How well do first-principles methods describe La6Ge3I5 (C2/m)?

### Volume
| source | value | notes |
|---|---|---|
| DFT-PBE | 37.48 Å³/atom | calculated |
| r2SCAN+rVV10 | 36.23 Å³/atom | calculated |
| measured | 35.78 Å³/atom | diffraction |